Simulation summary

LAK run on layered LiCoO2 (R-3m) finished: formation enthalpy = -1.82 eV/atom; vs experiment: formation enthalpy -678.1 kJ/mol (powder, 298 K, high-temperature oxide melt drop solution calorimetry)
PET-MAD (a learned potential that was trained on r2SCAN), at its own relaxed structure and not DFT's run on B4C (Cm) finished: formation enthalpy = -0.12 eV/atom; vs experiment: B4C (R-3m): formation enthalpy -73.6 kJ/mol, or -0.153 eV/atom
r²SCAN run on hexagonal La2O2S finished: formation enthalpy = -3.44 eV/atom; vs experiment: formation enthalpy -1724 kJ/mol (powder, average of compiled experimental values)
BEEF-vdW run on kyawthuite (BiSbO4) finished: formation enthalpy = -1.34 eV/atom
r2SCAN+D4 run on PrAlO3 (R-3c) finished: formation enthalpy = -3.62 eV/atom
r²SCAN run on coloradoite (HgTe) finished: formation enthalpy = -0.20 eV/atom; vs experiment: formation enthalpy -32.2 kJ/mol, or -0.167 eV/atom (cubic, 298 K)
PET-OMATPES (a learned potential that was trained on r2SCAN), at its own relaxed structure and not DFT's run on orthorhombic SiS2 finished: formation enthalpy = -0.76 eV/atom; vs experiment: formation enthalpy -250.6 kJ/mol (298 K)
B3LYP run on Cs2Hg6S7 (P4_2nm) finished: formation enthalpy = -0.42 eV/atom
GGA-PBE run on Na2Ta4O11 (R-3c) finished: formation enthalpy = -2.73 eV/atom
r²SCAN run on Ba3InS4Cl (I4/mcm) finished: formation enthalpy = -2.11 eV/atom
revPBE+D3 run on Ga4SnS7 (Pc) (remark: D3 may have made this false) finished: formation enthalpy = -0.70 eV/atom
revPBE+D3 run on BaSm2ZnO5 (Pnma) finished: formation enthalpy = -2.81 eV/atom
vdW-DF2 run on spinel Ag2MoO4 finished: formation enthalpy = -1.50 eV/atom; vs experiment: formation enthalpy -840.9 kJ/mol
HSE06 run on CdI2-type MnI2 finished: formation enthalpy = -0.95 eV/atom; vs experiment: formation enthalpy -248 kJ/mol (298 K)
PBE+D3 run on HfAu2 (I4/mmm) finished: formation enthalpy = -0.58 eV/atom
r2SCANh run on cubic GaN finished: formation enthalpy = -0.67 eV/atom; vs experiment: GaN (P63mc): formation enthalpy -100 kJ/mol
revPBE run on B2 RuAl (Pm-3m) finished: formation enthalpy = -0.64 eV/atom; vs experiment: formation enthalpy -124.1 kJ/mol (powder, direct synthesis calorimetry)
r2SCAN0 run on chalcopyrite AgGaS2 (I-42d) finished: formation enthalpy = -0.73 eV/atom; vs experiment: formation enthalpy -302.8 kJ/mol (298 K, EMF)
r²SCAN run on Nb2AlC MAX phase (P63/mmc) finished: formation enthalpy = -0.60 eV/atom
GGA-PBE run on SbF3 (Ama2) finished: formation enthalpy = -2.32 eV/atom; vs experiment: formation enthalpy -216.6 kcal/mol (298 K)
rev-vdW-DF2 run on Bi12SiO20 (I23) finished: formation enthalpy = -1.48 eV/atom
LDA run on TbInO3 (P63cm) finished: formation enthalpy = -2.89 eV/atom
r2SCAN0 run on LiZnP (F-43m) finished: formation enthalpy = -0.71 eV/atom
RPBE run on O'3-NaNiO2 (C2/m) finished: formation enthalpy = -0.98 eV/atom